MACE-MPA-0 (machine-learned potential) gives rhombohedral SiGe (R3̄m) (-1.5% biaxial strain in the (11-20) plane) (remark: without LO-TO splitting) a highest optical phonon frequency at Γ of 421 cm^-1. Measurements on Si0.5Ge0.5 (diamond-type random alloy, Fd-3m) find a highest zone-centre phonon of 490 cm⁻¹ (film, 300 K, Raman scattering).

PET-OMat-S+D3(BJ) (machine-learned potential) predicts that trigonal Zn₂CaS₂Se (P3m1) (remark: without LO-TO splitting) has a highest optical phonon frequency at Γ of 352 cm^-1.

r2SCAN gives hexagonal HgCaOS (P6₃mc) (+1.6% biaxial strain in the (0001) plane) (remark: without LO-TO splitting) a highest optical phonon frequency at Γ of 520 cm^-1.

PET-OMAD-S+D3(BJ) (machine-learned potential) gives trigonal GaIn₃Te₂Se₂ (P3m1) (remark: without LO-TO splitting) a highest optical phonon frequency at Γ of 252 cm^-1.